{"compound": "ordered MgS0.5Se0.5", "space_group": "P4/mmm", "system": "(110) slab, film thickness 5.3 Å", "method": "r2SCAN+rVV10", "electron affinity (EA) [eV]": 2.54}
{"compound": "ZrW2TiC4", "space_group": "C2/m", "method": "PET-OMAD-S (machine-learned potential)", "cell volume per atom [Å³ per atom]": 10.7}
{"compound": "Ni2Ag3", "space_group": "C2/m", "method": "DFT (PBEsol)", "largest on-site spin moment [μ_B]": 0.252}
{"compound": "Sn4P3", "space_group": "R-3m", "system": "(10-11) surface, 10.4 Å film", "method": "PBE+D3", "surface energy σ [J m-2]": 0.68}
{"compound": "MoP2", "space_group": "Cmc21", "system": "(010) surface, 11.2 Å film", "method": "PET-MAD-S 1.6 (machine-learned potential)", "surface energy σ [J m-2]": 1.37}
{"compound": "zinc telluride", "space_group": "F-43m", "method": "DFT (r2SCAN)", "calculated widest band gap in the vicinity of the Fermi level [eV]": 1.681, "calculated gap between the highest occupied and lowest unoccupied levels [eV]": 1.681, "experiment": "band gap 2.26 eV"}
{"compound": "hcp elemental cadmium", "system": "(0001) slab, film thickness 7.9 Å", "method": "DFT (PBEsol)", "average nearest-neighbour interatomic distance [Å]": 2.994, "slab thickness d between the centres of the outermost atoms [Å]": 5.445, "smallest interatomic separation [Å]": 2.994}
{"compound": "NaAg2", "space_group": "P6/mmm", "system": "Cd incorporated on the Ag sublattice (Cd(Ag)), site fraction 1/18", "method": "DFT (PBEsol)", "remark": "doubtful", "energy of substitution [eV]": -0.23}
{"compound": "Cs2CdF4", "space_group": "I4/mmm", "method": "SevenNet-l3i5 (machine-learned potential)", "formation energy from the elements [eV per atom]": -2.57}
{"compound": "TiWPd2Si4", "space_group": "P4/mmm", "system": "neutral Ti antisite on the Pd site (Ti(Pd)) (next to 2 Pd, 8 Si and 4 W), 32 atoms per supercell, pure elements as reference", "method": "DFT (PBEsol)", "ΔE_f [eV]": 0.78}
{"compound": "BaAl4", "space_group": "I4/mmm", "system": "neutral Ba-site vacancy (V(Ba)), +1.5% biaxial (001) strain, 25-atom supercell, Al-rich conditions", "method": "PET-MAD-S 1.6 (machine-learned potential)", "ΔE_f [eV]": 1.78}
{"compound": "NbWS2Se2", "space_group": "Cm", "method": "DFT (PBE)", "remark": "doubtful: it includes the strain energy of another functional's geometry", "enthalpy of mixing ΔH_mix from the Cm end members WSSe and NbSSe [meV/atom]": 4.187}